Simulation summary

Task: estimate the DFT-LDA result for AgIn (space group P3m1).
Answer: mean Fermi velocity 9.158 10⁵ m/s

Task: estimate the GGA-PBEsol result for AgLa$_{2}$Pb (space group No. 123) (P = 6 GPa).
Answer: mean Fermi velocity 3.710 10⁵ m/s

Task: estimate the AM05 result for AuGaOTe (space group No. 160) (P = 2 GPa) (remark: doubtful).
Answer: mean Fermi velocity 8.431 10⁵ m/s

Q: What does GGA-PBE give for Cu$_{2}$Ni (space group No. 139)?
A: The mean Fermi velocity is 4.984 10⁵ m/s.

Task: estimate the SCAN result for hcp Ag (space group P63/mmc) (started as hcp) (remark: doubtful).
Answer: mean Fermi velocity 13.33 10⁵ m/s

Task: estimate the GGA-PBEsol result for rocksalt NTb.
Answer: mean Fermi velocity 0.674 10⁵ m/s and largest spin moment on one atom 6.020 μB
As measured, it has an ordered moment of 7 μB (powder, for Tb, neutron diffraction).

Task: estimate the revTPSS result for Ru2GeSi (space group P4/mmm) (+1% biaxial strain in the (110) plane) (remark: doubtful).
Answer: mean Fermi velocity 7.636 10⁵ m/s

Q: What does DFT-LDA give for NiAg (space group P63/mmc)?
A: The mean Fermi velocity is 3.016 10⁵ m/s and the largest spin moment on one atom is 0.104 μB.

Task: estimate the AM05 result for RuSi (space group Fm-3m).
Answer: mean Fermi velocity 3.273 10⁵ m/s and energy relative to the P213 structure 738.8 meV/atom

Task: estimate the GGA-PBEsol result for AuEu$_{2}$Pt (space group No. 225) (+2.4% biaxial strain in (001), no Poisson relaxation).
Answer: mean Fermi velocity 2.124 10⁵ m/s, largest spin moment on one atom 6.528 μB, energy relative to the unstrained cell 11.50 meV/atom and mean in-plane stress, positive in tension 3.576 GPa

Task: estimate the GGA-PBE result for CdHgTe$_{2}$ (space group No. 187) (P = 1 GPa).
Answer: mean Fermi velocity 3.031 10⁵ m/s

Task: estimate the optB86b-vdW result for GaInNSb (space group No. 160) (remark: doubtful).
Answer: mean Fermi velocity 8.787 10⁵ m/s

Task: estimate the revTPSS result for L12 Ni3Mn (space group Pm-3m) (remark: doubtful).
Answer: mean Fermi velocity 2.754 10⁵ m/s

Task: estimate the GGA-PBE result for MnTe (space group No. 194) (P = 6 GPa).
Answer: mean Fermi velocity 2.703 10⁵ m/s and largest spin moment on one atom 3.131 μB
In the lab, MnTe (P63/mmc) shows an ordered moment of 4.62 μB (for Mn, at 2 K, by neutron diffraction, on a single crystal).

Task: estimate the SCAN result for HfTiGe2 (space group Amm2) (+3% biaxial strain in the (001) plane) (remark: doubtful).
Answer: mean Fermi velocity 3.776 10⁵ m/s

Q: What does GGA-PBE give for GaLi$_{3}$ (space group No. 225) (remark: doubtful)?
A: The mean Fermi velocity is 8.210 10⁵ m/s.

Q: What does GGA-PBEsol give for HgSnZn$_{2}$ (space group No. 216) (P = 4 GPa)?
A: The mean Fermi velocity is 11.84 10⁵ m/s.

Q: What does GGA-PBE give for L11 CuNi?
A: The mean Fermi velocity is 3.516 10⁵ m/s and the largest spin moment on one atom is 0.058 μB.

Task: estimate the GGA-PBEsol result for N$_{2}$NbTa (space group No. 164) (with the lattice vectors of HfTaN$_{2}$).
Answer: mean Fermi velocity 3.862 10⁵ m/s

Task: estimate the rSCAN result for L12 Rh$_{3}$Ti (remark: doubtful).
Answer: mean Fermi velocity 4.219 10⁵ m/s

Q: What does GGA-PBEsol give for AsPt$_{2}$Sb (space group No. 187) ((0001) biaxial strain, ε = +1%)?
A: The mean Fermi velocity is 7.165 10⁵ m/s, the energy relative to the unstrained cell is 2.770 meV/atom and the mean in-plane stress, positive in tension is 2.330 GPa.

Task: estimate the DFT-LDA result for AgAu$_{2}$Pt (space group No. 187) (remark: doubtful).
Answer: mean Fermi velocity 9.385 10⁵ m/s

Q: What does GGA-PBE give for Co$_{2}$GaSn (space group No. 123) (P = 6 GPa)?
A: The mean Fermi velocity is 4.778 10⁵ m/s and the largest spin moment on one atom is 0.698 μB.

Q: What does GGA-PBEsol give for AuIn (space group No. 221) (remark: doubtful)?
A: The mean Fermi velocity is 10.03 10⁵ m/s.

Task: estimate the GGA-PBEsol result for AgSeTe$_{2}$ (space group No. 139).
Answer: mean Fermi velocity 7.846 10⁵ m/s

Q: What does r²SCAN give for CuInS$_{2}$ (space group No. 166)?
A: The mean Fermi velocity is 3.345 10⁵ m/s.

Q: What does GGA-PBE give for CTiW (space group No. 156) ((10$\bar{1}$0) biaxial strain, ε = +2%)?
A: The mean Fermi velocity is 2.206 10⁵ m/s, the energy relative to the unstrained cell is 13.71 meV/atom and the mean in-plane stress, positive in tension is 8.537 GPa.

Task: estimate the GGA-PBE result for ErLiSe$_{2}$ (space group No. 166) ((0001) biaxial strain, ε = -1.2%).
Answer: mean Fermi velocity 0.901 10⁵ m/s, largest spin moment on one atom 2.720 μB, energy relative to the unstrained cell 2.045 meV/atom and mean in-plane stress, positive in tension -1.050 GPa

Task: estimate the GGA-PBE result for NiAs-type CrSb (P = 7.5 GPa) (remark: doubtful).
Answer: mean Fermi velocity 4.163 10⁵ m/s

Q: What does GGA-PBE give for AlGa$_{2}$ (space group No. 139) (remark: doubtful)?
A: The mean Fermi velocity is 12.75 10⁵ m/s.

Q: What does r²SCAN+SOC give for Si$_{3}$Y (space group No. 221) (P = 10 GPa)?
A: The mean Fermi velocity is 8.225 10⁵ m/s.

Task: estimate the GGA-PBEsol result for CeMg (space group No. 221) (+0.8% axial strain in the [001] direction).
Answer: mean Fermi velocity 0.919 10⁵ m/s, energy relative to the unstrained cell 0.107 meV/atom and uniaxial stress, positive in tension 0.130 GPa